First-principles data

We ran DFT-PBEsol on TaNb2P3 in Imm2 and found that its computed band-gap energy is 0.00 eV.
We ran r2SCAN+rVV10 on Pb2TiZrO6 in Fm-3m and found that its V/N is 13.1 Å³ per atom.
When Nb3Pt3SnGeSi2 in Pm is calculated with rev-vdW-DF2, the DOS near EF (about ±0.2 eV) is 0.447 states/eV per atom.
We ran DFT-HSE06 on ordered Mg0.25Zn0.75O in P4/mmm and found that its computed smallest valence-to-conduction band gap at the same k-point is 4.309 eV. When Mg0.25Zn0.75O (alloy, wurtzite, P63mc) is measured, the band gap is 3.8 eV (film, 300 K, optical absorption).
We ran DFT-PBEsol on CoZn4O5 in P3m1 and found that its V/N is 11.5 Å³ per atom.
We ran DFT-PBEsol on CoNiF4 in Cmmm (+3.6% biaxial strain in the (001) plane) and found that its net magnetization is 0.17 μB per atom.
When Ag3Cu3Sn2 in Pmm2 (biaxial ε∥ = -1%, (001) plane) is calculated with DFT-PBEsol, the DOS near EF (about ±0.2 eV) is 0.279 states/eV per atom, the elastic strain energy is 1.302 meV per atom and the average in-plane stress (tensile positive) is -0.897 GPa.
When ordered Hf0.5Ti0.5Ge in Pmma (biaxial ε∥ = -1.5%, (001) plane) is calculated with DFT-PBE, the V/N is 17.4 Å³ per atom.
When nitrate of potash-IV (under biaxial strain of +3% in the (001) plane, other dimensions fixed) is calculated with PET-OMAD-S (machine-learned potential), the elastic strain energy is 3.036 meV per atom and the average in-plane stress (tensile positive) is 0.946 GPa.
When simple cubic elemental antimony (pressurized to 4.5 GPa) is calculated with DFT-r2SCAN, the DOS near EF (about ±0.2 eV) is 0.438 states/eV per atom and the average Fermi velocity is 16.57 10⁵ m/s.
We ran DFT-PBEsol on NbMoNi4Al2 in P4/mmm and found that its DOS near EF (about ±0.2 eV) is 0.605 states/eV per atom.
We ran DFT-PBE on NbRuCN in P3m1 and found that its resistivity–mean free path product in the basal plane is 7.373 10⁻¹⁶ Ω m² and its ρ0λ along c is 18.41 10⁻¹⁶ Ω m².
When Ni5AuZn6 in Pmmm is calculated with AM05, the computed band-gap energy is 0.00 eV.
We ran SevenNet-l3i5 (machine-learned potential) on LuOF in R-3m and found that its V/N is 12.6 Å³ per atom.
We ran DFT-PBE on LaY2AlO6 in Cm and found that its computed smallest valence-to-conduction band gap at the same k-point is 2.878 eV.
We ran SevenNet-0 (machine-learned potential) on Na2GaBC2 in P-6m2 and found that its Voigt–Reuss–Hill shear modulus is 26.23 GPa, its E_VRH is 71.24 GPa, its elastic modulus C11 is 172.8 GPa, its elastic modulus C12 is 138.7 GPa, its elastic modulus C13 is 43.43 GPa and its elastic modulus C33 is 77.85 GPa.
When Ag3Sb in Pm-3m (pressurized to 10 GPa) is calculated with PW91, the V/N is 18.2 Å³ per atom. In the lab, Ag3Sb (Pmm2) at ambient pressure shows a volume of 18.93 Å³/atom (diffraction).
We ran HSE06@PBE on gold monoiodide (AuI) in P4_2/ncm and found that its computed smallest valence-to-conduction band gap at the same k-point is 2.505 eV.
We ran SevenNet-l3i5 (machine-learned potential) on SnMgO2 in P4mm (remark: doubtful: it includes the strain energy of another functional's geometry) and found that its heat of formation is -1.75 eV atom⁻¹.
When Sc2HfO5 in Cmc2_1 (-1.2% axial strain in the [100] direction) is calculated with WC, the electron effective mass m* is 1.75 m₀.
We ran PET-MAD-S 1.6+D3(BJ) (machine-learned potential) on Al4Te2SeS in P3m1 and found that its V/N is 27.0 Å³ per atom.
We ran DFT (LDA) on La2TiGaO6 in P4/mmm and found that its DOS near EF (about ±0.2 eV) is 0.414 states/eV per atom.
We ran DFT-PBE on Lu2CuGa8 in P4/mmm and found that its V/N is 18.3 Å³ per atom.
We ran DFT-PBE on Ti2NbVO8 in Pmmm (biaxial ε∥ = +1%, (100) plane) and found that its net magnetization is 0.13 μB per atom.